{"formula": "B3As2Sb", "sg": "#119", "xc": "PET-OMAD-S (machine-learned potential)", "average volume per atom [Å^3/atom]": 15}
{"formula": "Ba2Mg4SbAs3", "sg": "#8", "xc": "PET-OMAD-S (machine-learned potential)", "average volume per atom [Å^3/atom]": 28}
{"formula": "CrB-type vanadium monoboride", "xc": "BLYP", "average volume per atom [Å^3/atom]": 9, "experiment": "volume = 9.16 Å³/atom (295 K, diffraction)"}
{"formula": "TaNbMo2", "sg": "P4/mmm", "xc": "rev-vdW-DF2", "average volume per atom [Å^3/atom]": 17}
{"formula": "rock-salt magnesium monosulfide", "sg": "#225", "xc": "GGA-PBEsol", "average volume per atom [Å^3/atom]": 17, "experiment": "volume = 17.61 Å³/atom (diffraction)"}
{"formula": "TaTiAl6", "sg": "#65", "xc": "DFT-LDA", "average volume per atom [Å^3/atom]": 15}
{"formula": "A15 V3Ir", "xc": "DFT-LDA", "average volume per atom [Å^3/atom]": 13, "experiment": "volume = 13.70 Å³/atom (diffraction)"}
{"formula": "alpha-calcium metal", "case": "at a pressure of 0.5 GPa", "xc": "GGA-PBE", "average volume per atom [Å^3/atom]": 39, "experiment": "Ca (Fm-3m) at ambient pressure: volume = 43.93 Å³/atom (298 K, diffraction)"}
{"formula": "VCr", "sg": "Pm-3m", "xc": "GGA-PBEsol", "average volume per atom [Å^3/atom]": 12}
{"formula": "NiAgAl", "sg": "I4mm", "xc": "PW91", "average volume per atom [Å^3/atom]": 14}
{"formula": "HfSiC2", "sg": "P-4m2", "case": "-2% biaxial strain in the (001) plane", "xc": "PET-MAD-S 1.6 (machine-learned potential)", "average volume per atom [Å^3/atom]": 13}
{"formula": "LiNi2Si", "sg": "#225", "xc": "DFT-LDA", "average volume per atom [Å^3/atom]": 10}
{"formula": "rock-salt tin monoarsenide", "case": "-1% [001] uniaxial strain", "xc": "r²SCAN", "average volume per atom [Å^3/atom]": 24}
{"formula": "L12 zirconium trialuminide", "sg": "#221", "xc": "GGA-PBEsol", "average volume per atom [Å^3/atom]": 17, "experiment": "ZrAl3 (I4/mmm): volume = 17.34 Å³/atom (diffraction)"}
{"formula": "ScInN2", "sg": "#160", "case": "at a pressure of 5 GPa", "xc": "vdW-DF-cx", "average volume per atom [Å^3/atom]": 15}
{"formula": "B1 lanthanum monoarsenide", "xc": "DFT-LDA", "average volume per atom [Å^3/atom]": 28, "experiment": "volume = 28.72 Å³/atom (diffraction)"}
{"formula": "AlNbC", "sg": "R3m", "xc": "GGA-PBEsol", "average volume per atom [Å^3/atom]": 12}
{"formula": "Mo2AsP", "sg": "#187", "xc": "PET-OMAD-S (machine-learned potential)", "average volume per atom [Å^3/atom]": 15}
{"formula": "tetragonal lanthanum carbide", "case": "-1% [110] uniaxial strain", "xc": "MACE-MPA-0 (machine-learned potential)", "average volume per atom [Å^3/atom]": 17, "experiment": "unstrained LaC2 (I4/mmm): volume = 16.95 Å³/atom (diffraction)"}
{"formula": "ε-dititanium nitride", "sg": "#136", "case": "biaxial ε∥ = +2.4%, (001) plane", "xc": "GFN1-xTB (tight binding)", "average volume per atom [Å^3/atom]": 13, "experiment": "unstrained Ti2N (P42/mnm): volume = 12.37 Å³/atom (diffraction)"}
{"formula": "Hf2VCN2", "sg": "#156", "xc": "GGA-PBEsol", "average volume per atom [Å^3/atom]": 11}
{"formula": "MoSiC2", "sg": "#115", "xc": "GGA-PBEsol", "average volume per atom [Å^3/atom]": 12}
{"formula": "cadmium monosulfide", "sg": "#36", "xc": "GGA-PBE", "average volume per atom [Å^3/atom]": 26, "experiment": "CdS (F-43m): volume = 24.81 Å³/atom (diffraction)"}
{"formula": "cooperite (platinous sulfide)", "case": "biaxial ε∥ = -1.5%, (001) plane", "xc": "r2SCAN+rVV10", "average volume per atom [Å^3/atom]": 18, "experiment": "unstrained PtS (P42/mmc): volume = 18.36 Å³/atom (diffraction)"}